{"compound": "matlockite-type SrClF", "space_group": "P4/nmm", "method": "optB86b-vdW", "elastic constant C33 [GPa]": 78.1, "elastic constant C44 [GPa]": 29.1, "elastic constant C66 [GPa]": 32.2, "measured": "C33 = 76.8 GPa (ultrasonic and Brillouin scattering), C44 = 28.7 GPa (ultrasonic and Brillouin scattering), C66 = 31.5 GPa (ultrasonic and Brillouin scattering)"}
{"compound": "γ-cesium lead iodide", "method": "DFT (PBE)", "energy of formation [eV/atom]": -1.04, "measured": "formation enthalpy = -538.9 kJ/mol (solution calorimetry in DMSO)"}
{"compound": "platinum manganese", "space_group": "#123", "method": "vdW-DF2", "volume [Å³/atom]": 16.0, "measured": "volume = 14.66 Å³/atom (diffraction)"}
{"compound": "B1 lead telluride", "method": "DFT (PBE)", "energy of formation [eV/atom]": -0.41, "measured": "formation enthalpy = -70.6 kJ/mol, or -0.366 eV per atom (at 298 K)"}
{"compound": "orthorhombic lead chloride", "method": "BLYP", "energy of formation [eV/atom]": -1.26, "measured": "formation enthalpy = -359.4 kJ/mol (298 K)"}
{"compound": "double perovskite strontium yttrium niobate", "method": "revPBE", "electronic permittivity": 4.55}
{"compound": "TlSe-type thallium indium diselenide", "method": "DFT (PBEsol)", "energy of formation [eV/atom]": -0.49}
{"compound": "barium manganese arsenide", "space_group": "#139", "method": "r2SCAN meta-GGA", "longitudinal speed of sound [km/s]": 3.98, "transverse speed of sound [km/s]": 2.29, "Debye temperature [K]": 263, "measured": "Debye temperature = 246 K (tetragonal ThCr2Si2-type, calorimetric, low-temperature heat capacity)"}
{"compound": "strontium germanate", "space_group": "#221", "method": "BLYP", "bulk modulus [GPa]": 141, "measured": "bulk modulus = 194 GPa (powder X-ray diffraction in a diamond anvil cell)"}
{"compound": "niobium triselenide", "space_group": "#11", "method": "revTPSS", "bulk modulus [GPa]": 28}
{"compound": "rock-salt RbCl", "space_group": "Fm-3m", "method": "revPBE", "electronic permittivity": 2.16, "measured": "electronic permittivity = 2.19 (NaCl structure, square of refractive index)"}
{"compound": "Li2MoO3(TeO3)", "space_group": "#14", "system": "r²SCAN-relaxed geometry", "method": "HISS", "calculated least direct gap [eV]": 4.91}